Simulation summary

HfMoN [P3m1] by DFT (PBEsol) → electronic density of states near the Fermi level (within about 0.2 eV) 0.304 states/eV per atom, mean Fermi speed 5.811 10⁵ m/s, polycrystalline shear modulus in the Voigt-Reuss-Hill approximation 128.2 GPa, polycrystalline Young's modulus (Hill) 326.3 GPa, elastic tensor component C<sub>11</sub> 441.9 GPa, elastic tensor component C<sub>12</sub> 114.2 GPa
NbAs [P63/mmc] by DFT (PBEsol) → electronic density of states near the Fermi level (within about 0.2 eV) 0.481 states/eV per atom, mean Fermi speed 2.612 10⁵ m/s, polycrystalline shear modulus in the Voigt-Reuss-Hill approximation 64.31 GPa, polycrystalline Young's modulus (Hill) 170.5 GPa, elastic tensor component C<sub>11</sub> 209.6 GPa, elastic tensor component C<sub>12</sub> 111.1 GPa
Ge<sub>2</sub>Ni<sub>2</sub>Sr [I4/mmm] by DFT (PBEsol) → electronic density of states near the Fermi level (within about 0.2 eV) 0.633 states/eV per atom, polycrystalline shear modulus in the Voigt-Reuss-Hill approximation 40.60 GPa, polycrystalline Young's modulus (Hill) 104.3 GPa, elastic tensor component C<sub>11</sub> 168.6 GPa, elastic tensor component C<sub>12</sub> 34.99 GPa, elastic tensor component C<sub>13</sub> 56.10 GPa
Nb2MoCN2 [P3m1] by DFT (PBE) → electronic density of states near the Fermi level (within about 0.2 eV) 0.237 states/eV per atom
NaCl-type cadmium selenide by DFT (r2SCAN) (remark: doubtful) → electronic density of states near the Fermi level (within about 0.2 eV) 0.062 states/eV per atom
vanadium(II) chloride (VCl<sub>2</sub>) [Fm-3m] by DFT-LDA → electronic density of states near the Fermi level (within about 0.2 eV) 0.717 states/eV per atom, mean Fermi speed 2.074 10⁵ m/s, spin polarization near E<sub>F</sub> 99.92 %, maximum site-projected spin moment 2.466 μB
B19 IrW [Pmma] by DFT (r2SCAN) → electronic density of states near the Fermi level (within about 0.2 eV) 0.587 states/eV per atom, mean Fermi speed 6.035 10⁵ m/s, orientationally averaged unscreened plasma frequency 6.730 eV, direction-averaged resistivity scaling figure of merit (ρ<sub>0λ</sub>) 7.394 10⁻¹⁶ Ω m²
ruthenium dioxide (RuO<sub>2</sub>) [P4<sub>2</sub>/mnm], under 3 GPa by DFT (PBEsol) → electronic density of states near the Fermi level (within about 0.2 eV) 0.549 states/eV per atom, orientationally averaged unscreened plasma frequency 3.675 eV, ω<sub>p</sub> (basal plane) 3.681 eV, intraband plasma energy for polarisation parallel to the c axis 3.664 eV, direction-averaged resistivity scaling figure of merit (ρ<sub>0λ</sub>) 11.64 10⁻¹⁶ Ω m², product of resistivity and electron mean free path in the ab plane 11.85 10⁻¹⁶ Ω m² [measured: RuO2 (P42/mnm) at ambient pressure: plasma energy = 5.22 eV (Drude term of Drude-Lorentz fit, bulk), plasma energy = 3.16 eV (in the basal plane, reflectivity)]
half-Heusler NiSbTi by DFT-LDA → electronic density of states near the Fermi level (within about 0.2 eV) 1.191 states/eV per atom, mean Fermi speed 2.359 10⁵ m/s
bcc tantalum by DFT (PBEsol) → electronic density of states near the Fermi level (within about 0.2 eV) 1.302 states/eV per atom, mean Fermi speed 6.134 10⁵ m/s
PdSiW [F-43m] by RPBE → electronic density of states near the Fermi level (within about 0.2 eV) 1.808 states/eV per atom, mean Fermi speed 2.175 10⁵ m/s
BaHg [Pm-3m] by rSCAN → electronic density of states near the Fermi level (within about 0.2 eV) 0.714 states/eV per atom, mean Fermi speed 6.619 10⁵ m/s